Simulation summary

Y5Pb3 (P6_3/mcm) by MACE-MPA-0 (a learned potential that was trained on PBE), at its own relaxed structure and not DFT's → cell volume per atom 30 Å³ per atom
BaLa2In2S7 (Pbam) by SCAN → cell volume per atom 25 Å³ per atom
Fe3P (I-4) by B3LYP → cell volume per atom 13 Å³ per atom
Cu2ZnSiS4 (Pmn2_1) by vdW-DF3-opt2 → cell volume per atom 18 Å³ per atom [measured: volume = 18.26 Å³/atom (296 K, diffraction)]
GdFe3(BO3)4 (R32) by DFT-HSE06 → cell volume per atom 10 Å³ per atom [measured: volume = 9.87 Å³/atom (297 K, diffraction)]
Li2In2GeSe6 (Cc) by DFT-r2SCAN → cell volume per atom 27 Å³ per atom [measured: volume = 25.68 Å³/atom (296 K, diffraction)]
Rb2AgVS4 (Fddd) by rVV10 → cell volume per atom 28 Å³ per atom [measured: volume = 28.16 Å³/atom (diffraction)]
CsCl-type HfRu by r2SCAN-L → cell volume per atom 17 Å³ per atom [measured: volume = 16.90 Å³/atom (diffraction)]
corundum-type Rh2O3 by B3LYP → cell volume per atom 11 Å³ per atom
NbAu2 (P6/mmm) by SCAN → cell volume per atom 17 Å³ per atom [measured: volume = 16.89 Å³/atom (diffraction)]
zinc blende ZnS (F-43m) by DFT-PBEsol → cell volume per atom 19 Å³ per atom [measured: volume = 20.51 Å³/atom (diffraction)]
LuCo3B2 (P6/mmm) by BLYP → cell volume per atom 11 Å³ per atom [measured: volume = 10.77 Å³/atom (diffraction)]
chalcopyrite ZnSnAs2 by revPBE+D3 → cell volume per atom 25 Å³ per atom [measured: volume = 25.04 Å³/atom (diffraction)]
rock-salt TiC (Fm-3m) by AM05 → cell volume per atom 10 Å³ per atom [measured: volume = 10.13 Å³/atom (diffraction)]
KY(TeO3)2 (Pnma) by DFT-PBEsol → cell volume per atom 17 Å³ per atom [measured: volume = 17.39 Å³/atom (298 K, diffraction)]
antifluorite Li2Te (Fm-3m) by DFT-HSE06 → cell volume per atom 23 Å³ per atom [measured: volume = 22.93 Å³/atom (diffraction)]
tetragonal TlSe by rVV10 → cell volume per atom 30 Å³ per atom [measured: volume = 28.02 Å³/atom (diffraction)]
GdAl2 (Fd-3m) by DFT-r2SCAN → cell volume per atom 20 Å³ per atom
olivine Cd2GeO4 by optB86b-vdW → cell volume per atom 14 Å³ per atom [measured: volume = 13.54 Å³/atom (diffraction)]
rock-salt NaF (Fm-3m) by AM05 → cell volume per atom 13 Å³ per atom [measured: volume = 12.44 Å³/atom (303 K, diffraction)]
Lu5Si3 (P63/mcm) by optB86b-vdW → cell volume per atom 22 Å³ per atom [measured: volume = 22.35 Å³/atom (diffraction)]
Sr5Nb4O15 (P-3c1) by BLYP → cell volume per atom 14 Å³ per atom [measured: volume = 13.30 Å³/atom (293 K, diffraction)]
Tl2Cu2SnS4 (Ibam) by revPBE → cell volume per atom 25 Å³ per atom [measured: volume = 22.58 Å³/atom (175 K, diffraction)]
Ruddlesden–Popper Sr3Ti2O7 (I4/mmm) by MS2 → cell volume per atom 13 Å³ per atom [measured: volume = 12.92 Å³/atom (diffraction)]
K3SmAs2S8 (C2/c) by revTPSS → cell volume per atom 29 Å³ per atom [measured: volume = 27.49 Å³/atom (220 K, diffraction)]
LuAg2 (I4/mmm) by BLYP → cell volume per atom 22 Å³ per atom
spinel CdIn2S4 by PBE+D3 → cell volume per atom 23 Å³ per atom [measured: volume = 22.48 Å³/atom (diffraction)]
CdCl2-type NiCl2 by BEEF-vdW → cell volume per atom 22 Å³ per atom [measured: volume = 20.31 Å³/atom (diffraction)]
Re4Si7 (Cm) by r2SCAN+D3 → cell volume per atom 14 Å³ per atom
Nb3Au (Pm-3n) by RPBE → cell volume per atom 18 Å³ per atom [measured: volume = 17.73 Å³/atom (diffraction)]
AlB2-type VB2 (P6/mmm) by DFT-PBE → cell volume per atom 8 Å³ per atom [measured: volume = 7.82 Å³/atom (diffraction)]
cubic perovskite SrGeO3 by r2SCANh → cell volume per atom 11 Å³ per atom [measured: SrGeO3 (C2/c): volume = 15.91 Å³/atom (293 K, diffraction)]